DFT results

Task: estimate the r²SCAN result for Ag2Nb3Se6Te (space group Amm2).
Answer: cell parameter a 8.643 angstrom, lattice parameter b 10.37 angstrom, cell length c 6.008 angstrom, density ρ 6.758 g/cm^3, mean NN distance 2.621 angstrom and shortest interatomic distance 2.580 angstrom

Q: What does r²SCAN give for a substitutional Al impurity at the Nb site (Al_Nb) in A15 Nb3Te (1 out of 24)?
A: The cell parameter a is 5.270 angstrom, the mean dopant–neighbour distance over the 14 closest atoms is 3.064 angstrom and the volumetric strain based on volume per atom is 0.044 %.

Q: What does r²SCAN give for NaBe4As3 (space group P4/mmm)?
A: The cell parameter a is 3.723 angstrom and the cell length c is 9.438 angstrom.

Q: What does r²SCAN give for Se substituting for P in GaAl3PSb3 (space group Amm2) (16.7% Se)?
A: The cell parameter a is 4.266 angstrom, the lattice parameter b is 8.483 angstrom, the cell length c is 11.98 angstrom, the mean dopant–neighbour distance over the 4 closest atoms is 2.642 angstrom and the volumetric strain based on volume per atom is 0.903 %.

Task: estimate the r²SCAN result for LaAu6Si2 (space group P4/mmm).
Answer: cell parameter a 4.377 angstrom and cell length c 8.773 angstrom

Q: What does r²SCAN give for Hg substituting for B in CuBS2 (space group I-42d) (1 in 10)?
A: The cell parameter a is 5.026 angstrom, the cell length c is 9.327 angstrom, the mean dopant–neighbour distance over the 4 closest atoms is 2.430 angstrom and the volumetric strain based on volume per atom is 4.764 %.

Q: What does r²SCAN give for a substitutional Si impurity at the P site (Si_P) (next to 4 In) in In2AlN2P (space group Pm) (1 out of 4)?
A: The cell parameter a is 6.334 angstrom, the lattice parameter b is 3.475 angstrom, the cell length c is 9.000 angstrom, the mean dopant–neighbour distance over the 4 closest atoms is 2.453 angstrom and the volumetric strain based on volume per atom is 0.054 %.

Q: What does r²SCAN give for a substitutional Ge impurity at the Ga site (Ge_Ga) (site 1 of 3) in Sr2Ir3AuGa4 (space group C222) (1 out of 12)?
A: The cell parameter a is 6.249 angstrom, the lattice parameter b is 6.053 angstrom, the cell length c is 10.30 angstrom, the mean dopant–neighbour distance over the 4 closest atoms is 2.489 angstrom and the volumetric strain based on volume per atom is 0.240 %.

Q: What does r²SCAN give for Co2Al3 (space group R-3m)?
A: The cell parameter a is 2.724 angstrom, the cell length c is 30.03 angstrom, the density ρ is 5.131 g/cm^3, the mean NN distance is 2.458 angstrom and the shortest interatomic distance is 2.448 angstrom.

Q: What does r²SCAN give for silver lanthanum double molybdate (LaAgMo2O8) (space group I-4)?
A: The cell parameter a is 5.372 angstrom and the cell length c is 11.59 angstrom.

Q: What does PBEsol give for ZrVS4 (space group Pc)?
A: The cell parameter a is 5.933 angstrom, the lattice parameter b is 6.019 angstrom and the cell length c is 6.210 angstrom.

Task: estimate the PBEsol result for a substitutional Y impurity at the Ca site (Y_Ca) in Ca6VO8 (space group Fm-3m) (1 out of 12).
Answer: cell parameter a 9.338 angstrom, mean dopant–neighbour distance over the 6 closest atoms 2.283 angstrom and volumetric strain based on volume per atom 0.185 %

Task: estimate the PBEsol result for a substitutional Sn impurity at the Ni site (Sn_Ni) in nickel diselenide (NiSe2) (space group I4_1/amd) (1 out of 8).
Answer: cell parameter a 7.035 angstrom, cell length c 9.780 angstrom, mean dopant–neighbour distance over the 6 closest atoms 2.679 angstrom and volumetric strain based on volume per atom 5.358 %

Q: What does r²SCAN give for Ba3SrTa2O9 (space group P6_3/m)?
A: The cell parameter a is 6.091 angstrom and the cell length c is 15.48 angstrom.
Measurements on Ba3SrTa2O9 (P63/m) find a = 6.078, c = 15.336 Å (diffraction).

Q: What does r²SCAN give for orthorhombic MnNiGe (space group Pnma)?
A: The cell parameter a is 6.112 angstrom, the lattice parameter b is 3.662 angstrom, the cell length c is 7.053 angstrom, the density ρ is 7.837 g/cm^3, the mean NN distance is 2.402 angstrom and the shortest interatomic distance is 2.324 angstrom.
As measured, MnNiGe (Pnma) has a = 6.041, b = 3.717, c = 7.078 Å (100 K, synchrotron powder XRD, on the paper's own axes).

Q: What does PBEsol give for BaSrHfZrO6 (space group P2_1)?
A: The cell parameter a is 5.846 angstrom, the lattice parameter b is 5.840 angstrom and the cell length c is 8.229 angstrom.

Q: What does r²SCAN give for Ca2Pt3PdAl4 (space group P-4m2)?
A: The cell parameter a is 4.311 angstrom and the cell length c is 10.07 angstrom.

Task: estimate the r²SCAN result for a substitutional P impurity at the Te site (P_Te) (site 1 of 2) in Ag2Ga2STe3 (space group C2) (1 out of 12).
Answer: cell parameter a 12.86 angstrom, lattice parameter b 6.297 angstrom, cell length c 6.038 angstrom, mean dopant–neighbour distance over the 4 closest atoms 2.406 angstrom and volumetric strain based on volume per atom -2.456 %

Task: estimate the r²SCAN result for a substitutional Cd impurity at the Zn site (Cd_Zn) in Hf4ZnN3 (space group P6_3/mmc) (1 out of 6).
Answer: cell parameter a 3.209 angstrom, cell length c 24.47 angstrom, mean dopant–neighbour distance over the 12 closest atoms 3.090 angstrom and volumetric strain based on volume per atom 0.828 %

Task: estimate the r²SCAN result for K3InCl6 (space group R-3).
Answer: cell parameter a 7.749 angstrom and cell length c 17.82 angstrom

Q: What does r²SCAN give for a substitutional Li impurity at the Co site (Li_Co) in delafossite PdCoO2 (space group R-3m) (1 out of 7)?
A: The cell parameter a is 2.820 angstrom, the cell length c is 17.71 angstrom, the mean dopant–neighbour distance over the 6 closest atoms is 1.963 angstrom and the volumetric strain based on volume per atom is -0.617 %.

Q: What does r2SCAN+D3(BJ) give for γ-indium(II) selenide?
A: The cell parameter a is 4.023 angstrom and the cell length c is 25.30 angstrom.
In experiments on it, a = 4 Å (rhombohedral, X-ray diffraction).

Q: What does r²SCAN give for Y2Co2Zn (space group P4/mbm)?
A: The cell parameter a is 6.765 angstrom and the cell length c is 3.989 angstrom.

Task: estimate the r²SCAN result for YCoGa5 (space group P4/mmm).
Answer: cell parameter a 4.183 angstrom and cell length c 6.760 angstrom
Experimentally, it has a = 4.218, c = 6.805 Å (HoCoGa5 type).

Task: estimate the PBEsol result for Au3InSnBi (space group R3).
Answer: cell parameter a 6.490 angstrom and cell length c 11.20 angstrom

Q: What does PBEsol give for TaNb3C4 (space group Pm-3m)?
A: The cell parameter a is 4.447 angstrom.

Q: What does r²SCAN give for a substitutional Hg impurity at the Au site (Hg_Au) (next to 7 Au and 3 In) in Au7In3 (space group P-3c1) (1 out of 42)?
A: The cell parameter a is 12.38 angstrom, the cell length c is 8.709 angstrom, the mean dopant–neighbour distance over the 10 closest atoms is 2.985 angstrom and the volumetric strain based on volume per atom is 0.522 %.

Task: estimate the r²SCAN result for a substitutional Li impurity at the Na site (Li_Na) in CsNa2H3 (space group Immm) (1 out of 18).
Answer: cell parameter a 4.222 angstrom, lattice parameter b 4.684 angstrom, cell length c 11.69 angstrom, mean dopant–neighbour distance over the 5 closest atoms 2.171 angstrom and volumetric strain based on volume per atom -1.567 %

Q: What does PBEsol give for a (100)-oriented film of Y2RhNiAl (~8 Å thick, indexed on the ordered crystal's axes)?
A: The cell parameter a is 5.500 angstrom, the lattice parameter b is 8.325 angstrom, the mean NN distance is 2.570 angstrom and the thickness t measured between outermost atomic centres is 6.267 angstrom.

Task: estimate the r²SCAN result for a substitutional C impurity at the N site (C_N) (next to 4 Sc and 2 Y) in YSc2N3 (space group Pmmn) (doped with 4.17% carbon).
Answer: cell parameter a 3.274 angstrom, lattice parameter b 4.671 angstrom, cell length c 9.846 angstrom, mean dopant–neighbour distance over the 6 closest atoms 2.344 angstrom and volumetric strain based on volume per atom 0.501 %

Q: What does r²SCAN give for Ge2Si7C (space group Imm2)?
A: The cell parameter a is 3.715 angstrom, the lattice parameter b is 3.753 angstrom and the cell length c is 26.53 angstrom.

Task: estimate the HSE06 result for Pb4SnSeTe4 (space group I4mm).
Answer: cell parameter a 4.546 angstrom, cell length c 32.31 angstrom, density ρ 7.644 g/cm^3, mean NN distance 3.080 angstrom and shortest interatomic distance 2.832 angstrom